[PBE] SSiZr in P4/nmm: elastic constant C44 = 84.88 GPa, Poisson's ratio (Voigt–Reuss–Hill average) = 0.223, longitudinal acoustic velocity (polycrystalline average) = 7.011 km/s, transverse acoustic velocity v_T in polycrystalline form = 4.188 km/s, Debye temperature Θ_D from the average sound velocity = 535.4 K
[PBEsol] Fe in Fm-3m (remark: doubtful): elastic constant C44 = 264.3 GPa, Poisson's ratio (Voigt–Reuss–Hill average) = 0.252, longitudinal acoustic velocity (polycrystalline average) = 7.797 km/s, transverse acoustic velocity v_T in polycrystalline form = 4.489 km/s, Debye temperature Θ_D from the average sound velocity = 692.2 K [experimental value: Fe (Im-3m): Poisson's ratio 0.28 (welded), longitudinal speed of sound 5900 m/s (typical value), transverse speed of sound 3224 m/s (293 K, soft iron), Debye temperature 464 K (single crystal, from elastic constants, from literature single-crystal elastic constants)]
[MACE-MPA-0 (machine-learned potential)] AgCoMo₃Nb₃ in R3: elastic constant C44 = 88.97 GPa, Poisson's ratio (Voigt–Reuss–Hill average) = 0.343, longitudinal acoustic velocity (polycrystalline average) = 5.368 km/s, transverse acoustic velocity v_T in polycrystalline form = 2.623 km/s, Debye temperature Θ_D from the average sound velocity = 347.1 K
[PET-OMat-S (machine-learned potential)] AuAg2In in P3m1: elastic constant C44 = 28.80 GPa, Poisson's ratio (Voigt–Reuss–Hill average) = 0.403, longitudinal acoustic velocity (polycrystalline average) = 2.785 km/s, transverse acoustic velocity v_T in polycrystalline form = 1.122 km/s, Debye temperature Θ_D from the average sound velocity = 140.3 K
[PET-MAD-S 1.6 (machine-learned potential)] Pb₅SiSn₂ in P3m1: elastic constant C44 = 11.67 GPa, Poisson's ratio (Voigt–Reuss–Hill average) = 0.331, longitudinal acoustic velocity (polycrystalline average) = 2.744 km/s, transverse acoustic velocity v_T in polycrystalline form = 1.378 km/s, Debye temperature Θ_D from the average sound velocity = 137.9 K
[PET-OMAD-S (machine-learned potential)] Co₂FP in R-3m: elastic constant C44 = 11.07 GPa, Poisson's ratio (Voigt–Reuss–Hill average) = 0.409
[PET-OMat-S (machine-learned potential)] BeCd₂S₂Se in P3m1: elastic constant C44 = 19.47 GPa
[PET-MAD-S 1.6+D3(BJ) (machine-learned potential)] AlN₂Y in P4/mmm: elastic constant C44 = 148.7 GPa
[CHGNet 0.3.0 (machine-learned potential)] rutile O₂Sn: elastic constant C44 = 54.14 GPa, Poisson's ratio (Voigt–Reuss–Hill average) = 0.334, longitudinal acoustic velocity (polycrystalline average) = 5.779 km/s, transverse acoustic velocity v_T in polycrystalline form = 2.889 km/s, Debye temperature Θ_D from the average sound velocity = 414.7 K [experimental value: C44 103 GPa (single crystal, ultrasonic pulse superposition), Poisson's ratio 0.294 (rutile, 298 K, Hill average from single-crystal constants, ultrasonic pulse), longitudinal speed of sound 7.14 km/s (rutile, polycrystal), transverse speed of sound 3.4 km/s (cassiterite), Debye temperature 563 K (rutile)]
[SevenNet-0 (machine-learned potential)] CoFeNa₂O₄ in P-3m1: elastic constant C44 = 23.96 GPa, Poisson's ratio (Voigt–Reuss–Hill average) = 0.325, longitudinal acoustic velocity (polycrystalline average) = 5.793 km/s, transverse acoustic velocity v_T in polycrystalline form = 2.952 km/s, Debye temperature Θ_D from the average sound velocity = 444.1 K
[PBEsol] L12 Ni₃Pt in Pm-3m: elastic constant C44 = 142.1 GPa, maximum site-projected spin moment = 0.679 Bohr magnetons, Poisson's ratio (Voigt–Reuss–Hill average) = 0.311, longitudinal acoustic velocity (polycrystalline average) = 5.311 km/s, transverse acoustic velocity v_T in polycrystalline form = 2.784 km/s, Debye temperature Θ_D from the average sound velocity = 408.8 K
[GFN1-xTB (tight binding)] GeN₈PbSi₄ in F-43m: elastic constant C44 = 151.7 GPa, Poisson's ratio (Voigt–Reuss–Hill average) = 0.212, longitudinal acoustic velocity (polycrystalline average) = 7.881 km/s, transverse acoustic velocity v_T in polycrystalline form = 4.764 km/s, Debye temperature Θ_D from the average sound velocity = 724.5 K